r²SCAN+rVV10 gives tetragonal As2BaZn2 a B_0 of 58 GPa.
HSE06 predicts that Li5NbO5 (space group C2/m) has a theoretical minimum direct band gap of 4.77 eV.
r2SCAN predicts that cadmium gallate (CdGa2O4) (space group Imma, orthorhombic) has a theoretical minimum direct band gap of 1.38 eV. As measured, CdGa2O4 (Fd-3m) has a band gap of 3.5 eV (powder, diffuse reflectance).
diffusion Monte Carlo on cohesion (with LDA's fixed nodes, against r²SCAN) gives antifluorite K2O (space group Fm-3m) a diffusion Monte Carlo correction to the cohesive energy of -0.05 eV/atom.